r2SCAN run on ilmenite-type lithium metaarsenate in No. 148 finished: formation energy = -1.78 eV per atom
PBE run on ordered AlP0.6As0.4(11-20) surface in No. 160, d_slab = 5.9 Å finished: calculated smallest direct gap = 0.291 eV
PBEsol run on Ni2Si in Pnma, (100) surface, 9.8 Å film finished: work function = 4.73 eV [experiment: Ni2Si (Pnma): work function 4.94 eV]
SevenNet-l3i5 (machine-learned potential) run on ferroelectric LiNbO3 in R3c, (11-20) surface, 10.4 Å film finished: surface energy = 0.91 J/m²
HSE06 run on gallium(III) antimonide, thin film exposing the (11-20) face, ~8 Å thick, outermost Sb replaced by As finished: ionization potential = 5.39 eV
GFN1-xTB (tight binding) run on CSi7 in No. 38, neutral Si vacancy (V_Si) (site 2 of 5), periodic cell with 32 atoms finished: density of states within about 0.4 eV of the Fermi level = 0.246 states/eV per atom
PBEsol run on pseudobrookite magnesium dititanate(001) surface, d_slab = 5.1 Å finished: electron affinity = 3.39 eV
PBE run on Cs2FI in No. 127 finished: formation energy = -2.08 eV per atom
vdW-DF-C09 run on 1T-vanadium(IV) telluride, 2D sheet, 1-layer slab finished: work function = 4.76 eV [experiment: VTe2 (P-3m1): work function 4.7 eV (film, 1 layer, (001) face, 300 K, synchrotron photoemission)]
PBEsol run on bismuth oxyselenide(101) surface in No. 139, d_slab = 11.1 Å finished: ionization potential = 4.60 eV [experiment: Bi2O2Se (I4/mmm): ionisation energy 5.1 eV (n-type, valence band level)]
LDA run on BiSbS3, Ti substituting for Bi in a sheet, 1 in 4 (remark: doubtful) finished: work function = 4.89 eV
rev-vdW-DF2 run on TiZrSnS6, 2D sheet finished: electron affinity = 5.76 eV
PBE run on SnSi3Ge4 in P3m1 finished: density of states within about 0.4 eV of the Fermi level = 0.095 states/eV per atom
PBE run on In2Ga3PAs4 in Cm, neutral Ga vacancy (site 1 of 3), 30-atom cell (remark: doubtful: the moment doesn't fit the electron count, so bands are partly filled on this k-mesh) finished: net spin moment of the cell = 0.688 μB, largest spin moment on one atom = 0.068 μB
MACE-MPA-0 (machine-learned potential) run on CoPt2Ni in No. 65 finished: bulk modulus = 228 GPa
PBE run on lanthanum hexaboride in No. 221, neutral H interstitial (H_i), periodic cell with 28 atoms finished: density of states within about 0.4 eV of the Fermi level = 0.126 states/eV per atom
MACE-MPA-0+D3(BJ) (machine-learned potential) run on MoSSe in No. 156, neutral Mo vacancy (V_Mo) (site 1 of 4), vs. pure elements, 36 atoms/cell finished: formation energy = 4.33 eV
PBEsol run on PtNiAl2(110) surface in No. 123, d_slab = 6.3 Å finished: mean distance to the nearest neighbour = 2.498 Å, distance between the film's outermost nuclei = 4.345 Å, shortest distance between two atoms = 2.399 Å
PBE run on GaAl2N3 in No. 8, substitutional Si on the Ga site (Si_Ga) (site 2 of 2), 1 of 6 replaced finished: substitution energy = 0.80 eV
vdW-DF-C09 run on TiIrO4, thin film exposing the (100) face, ~10 Å slab cut parallel to the {110} planes of the tetragonal parent structure finished: work function = 5.92 eV
PBEsol run on hcp copper(0001) surface, d_slab = 10.3 Å finished: density of states within about 0.2 eV of the Fermi level = 0.356 states/eV per atom
PBEsol run on orthorhombic chromium monoboride(001) surface, d_slab = 5.8 Å (remark: doubtful: differences from other cells or methods may come from unequal k-meshes, smearings or other settings) finished: largest spin moment on one atom = 1.008 μB
r2SCAN run on NbTa2Si6 in No. 21 finished: volume = 14.5 Å³ per atom
HSE06@PBE run on GeSi7 in Pmm2 finished: calculated widest gap near the Fermi level = 1.065 eV, calculated gap between filled and empty levels = 1.065 eV
PBE run on Sn3S2Se4, 2D sheet finished: electron affinity = 5.24 eV
PBE run on Sr5Al9 in No. 166, neutral Al vacancy (V_Al) (3-fold site), periodic cell with 28 atoms finished: density of states within about 0.4 eV of the Fermi level = 0.500 states/eV per atom
LDA run on ordered Ge0.25Si0.75(11-20) surface in No. 156, H-passivated thin film, t = 7.7 Å finished: ionization potential = 4.95 eV
vdW-DF-C09 run on Zr2TiSnN4Cl4 in Fmm2, Sb substituting for Zr, 1 in 6 (remark: doubtful: it includes the strain energy of another functional's geometry) finished: substitution energy = 6.26 eV
PBEsol run on HfTi3Si2Ge2 in No. 69 finished: density = 6.965 g/cm³, mean distance to the nearest neighbour = 2.644 Å, lattice constant a = 7.387 Å, lattice constant b = 7.567 Å, lattice constant c = 8.932 Å, mean distance from Ti to its 12 nearest neighbours = 2.823 Å
PET-OMat-S (machine-learned potential) run on ordered Hg0.4Zn0.6S in No. 160 finished: bulk modulus = 58 GPa
HSE06@PBE run on Sb2Se3 in Pnma, sheet, 2 layers finished: electron affinity = 4.03 eV [experiment: Sb2Se3 (Pnma): electron affinity 4.15 eV]
GFN1-xTB (tight binding) run on hexagonal-diamond Ge in P63/mmc, neutral Ge vacancy, under +1.2% of biaxial strain in the (0001) plane, 36-atom cell, from the pure elements finished: formation energy = 0.68 eV [experiment: Ge (Fd-3m): vacancy formation energy 2 eV (from quenched-in acceptor attributed to vacancy, quenching)]